When bixbyite In2O3 (Ia-3) is calculated with LAK, the average volume per atom is 13.5 Å³ per atom. Experiment gives it a volume of 12.94 Å³/atom (diffraction).
We ran r²SCAN+D3 on Na3VB6O13 (P212121) and found that its unit-cell parameter a is 7.619 Å, its b-axis length is 10.133 Å and its c-axis length is 12.300 Å. Experiment gives Na3VB6O13 (P212121) a = 7.736, b = 10.188, c = 12.57 Å (273 K, diffraction, on the paper's own axes).
We ran PBE on cubic Laves phase Fe2Zr and found that its unit-cell parameter a is 7.029 Å. As measured, Fe2Zr (Fd-3m) has a = 7.065 Å (C15).
When LuNi2B2C (I4/mmm) is calculated with vdW-DF3-opt2, the magnetic moment is 0.00 μB per atom.
We ran rVV10 on zircon-type thulium orthophosphate and found that its bulk modulus is 154 GPa. Experiment gives it a bulk modulus of 144 GPa (zircon, 300 K, high-pressure XRD).
We ran PET-OMat (a learned potential that was trained on PBE), at its own relaxed structure and not DFT's on Th7Rh3 intermetallic (P6_3mc, #186) and found that its ΔE_f is -0.55 eV per atom. When it is measured, the formation enthalpy is -757.3 kJ/mol (hexagonal, 298 K).
When orthorhombic PdS2 (Pbca) is calculated with HSEsol, the average volume per atom is 19.5 Å³ per atom. Measurements on it find a volume of 18.99 Å³/atom (diffraction).
When pyrite-type zinc disulfide (r²SCAN-relaxed geometry) is calculated with r²SCAN0, the calculated VBM–CBM gap is 3.46 eV. Experiment gives it a band gap of 2.7 eV.
We ran PBEsol on SrIn2As2 (strontium indium arsenide) (P6_3/mmc, #194) and found that its elastic constant C33 is 88.4 GPa, its elastic constant C44 is 28.7 GPa and its elastic constant C66 is 32.3 GPa.
When Bi3TeO9B (P6_3, #173) is calculated with LDA, the ΔE_f is -1.73 eV per atom.
We ran HSE06+D3 on Be3Al2Si6O18 (beryllium aluminum silicate) (P6/mcc, #192) and found that its bulk modulus is 191 GPa. When Be3Al2Si6O18 (P6/mcc) is measured, the bulk modulus is 181 GPa (beryl, single crystal, 298 K, adiabatic).
When RbYTe2O6 (Pnma, #62) (r²SCAN-relaxed geometry) is calculated with r²SCANh, the calculated VBM–CBM gap is 4.19 eV.
We ran BEEF-vdW on Ru2Si3 (Pbcn) and found that its unit-cell parameter a is 11.128 Å, its b-axis length is 9.011 Å and its c-axis length is 5.568 Å. Measurements on it find a = 10.991, b = 8.905, c = 5.495 Å (diffraction, on the paper's own axes).
We ran PBE0 on GaCl3 (gallium(III) chloride) (C2/m, #12) and found that its unit-cell parameter a is 12.911 Å, its b-axis length is 7.513 Å, its c-axis length is 7.630 Å and its lattice parameter β is 127.95 degrees.
When D88 Zr5Si3 is calculated with LAK, the average volume per atom is 19.8 Å³ per atom. Measurements on it find a volume of 18.71 Å³/atom (diffraction).
When D022 vanadium trialuminide is calculated with r²SCANh, the magnetic moment is 0.00 μB per atom.